Task: estimate the PET-OMAD-S (machine-learned potential) result for monoclinic AgAu2Cu2 (C2/m, #12).
Answer: bulk elastic modulus 147 GPa

Task: estimate the SevenNet-l3i5 (machine-learned potential) result for tetragonal K2AgOI (P4/mmm, #123).
Answer: bulk elastic modulus 22 GPa

Task: estimate the PET-OMat-S (machine-learned potential) result for rhombohedral Rb3K3Te2SSe3 (R3, #146).
Answer: bulk elastic modulus 13 GPa

Q: What does HSE06 give for CdSbO2I (P21/m)?
A: The bulk elastic modulus is 51 GPa.

Q: What does SevenNet-l3i5 (machine-learned potential) give for rhombohedral LaY2Al9 (R-3m, #166)?
A: The bulk elastic modulus is 71 GPa.

Task: estimate the MACE-MPA-0 (machine-learned potential) result for monoclinic Mg5ZnSSe2Te3 (Pm, #6).
Answer: bulk elastic modulus 42 GPa

Q: What does PBEsol give for tetragonal LaSc2RhZn2 (I4mm, #107)?
A: The bulk elastic modulus is 81 GPa.

Task: estimate the PBEsol result for rhombohedral NaLi2Au3C6 (R32, #155).
Answer: bulk elastic modulus 39 GPa

Task: estimate the PET-OMat-S (machine-learned potential) result for hexagonal Hf4InAl (P-6m2, #187).
Answer: bulk elastic modulus 106 GPa

Experimentally, MoP2 (Cmc21) has a bulk modulus of 238 GPa (equation-of-state fit to compression data).
Task: estimate the HSE06 result for MoP2 (C2/m).
Answer: bulk elastic modulus 204 GPa

Task: estimate the PBEsol result for tetragonal Sc3Ru2Ga (P4/mmm, #123).
Answer: bulk elastic modulus 125 GPa

Q: What does rVV10 give for trigonal ZrMoSe3Te (P3m1, #156)?
A: The bulk elastic modulus is 37 GPa.